Calculated properties

Crystal & Symmetry & System & Theory & Average volume per atom [A^3/atom] & expt. \\
\hline
SnSi3CGe3 & Amm2 & -1% uniaxial strain along [010] & DFT (PBEsol) & 18.3 & - \\
monoclinic Ga2Al2SiO8 & Cm & - & DFT (PBEsol) & 10.1 & - \\
B2 ScRu & Pm-3m & under 12 GPa pressure & DFT (PBE) & 15.4 & ScRu (Pm-3m) at ambient pressure: volume 16.43 Å³/atom (diffraction) \\
orthorhombic TiPtSi & Pnma & - & r2SCAN+rVV10 & 14.6 & - \\
Ba2CoTaO6 & P4/mmm & - & DFT (PBE) & 13.6 & - \\
tetragonal Bi2O2Te & I4/mmm & - & DFT (PBE) & 20.8 & - \\
monoclinic InLiO & C2/m & under 4 GPa pressure & DFT (PBE) & 15.8 & - \\
hexagonal InN & - & - & AM05 & 15.6 & volume 15.39 Å³/atom (diffraction) \\
FePtNi & P3m1 & +1.6% biaxial strain in the (11-20) plane & EAM (force field) & 12.3 & - \\
orthorhombic TiWO5 & Amm2 & (001) plane strained biaxially by -1.2% & vdW-DF-C09 & 12.7 & - \\
spinel MgIn2O4 & Fd-3m & at 1.5 GPa & PET-MAD-S 1.6 (machine-learned potential) & 12.6 & - \\
tetragonal SnPbSeTe & P4/mmm & - & DFT (LDA) & 28.9 & - \\
Ni3Au3Sn2 & Pmm2 & - & MACE-MPA-0 (machine-learned potential) & 16.4 & - \\
tetragonal Nd2VCrO6 & P4/mmm & - & SevenNet-l3i5 (machine-learned potential) & 12.0 & - \\
zinc-blende AlP & F-43m & (110) plane strained biaxially by +2.4% & DFT (LDA) & 20.8 & - \\
tetragonal ordered AlP0.6As0.4 & I-4m2 & (110) plane strained biaxially by -2.25% & GFN1-xTB (tight binding) & 21.0 & - \\
hexagonal MoP & P6_3/mmc & - & DFT (r2SCAN) & 14.4 & MoP (P-6m2): volume 14.35 Å³/atom (diffraction) \\
zinc-blende SiC & - & - & PW91 & 10.5 & volume 10.35 Å³/atom (diffraction) \\
cubic Nb3Si & Pm-3m & - & DFT (PBEsol) & 16.3 & volume 18.79 Å³/atom (diffraction) \\
monoclinic ScGa4Al3N8 & Pm & ε_[100] = -3%, uniaxial & DFT (PBEsol) & 11.2 & - \\
trigonal ordered Na0.75Li0.25S & P-3m1 & (0001) plane strained biaxially by -1.2% & DFT (PBEsol) & 19.8 & - \\
CuAu-ordered Ga0.5Al0.5N & P-4m2 & - & PET-OMat-S+D3(BJ) (machine-learned potential) & 11.0 & - \\
orthorhombic ordered Ga0.25Al0.75As & Amm2 & (100) plane strained biaxially by +1.2% & DFT (PBEsol) & 23.3 & - \\
orthorhombic In2Ga2P3Sb & Amm2 & ε_[100] = -2.4%, uniaxial & DFT (LDA) & 24.2 & - \\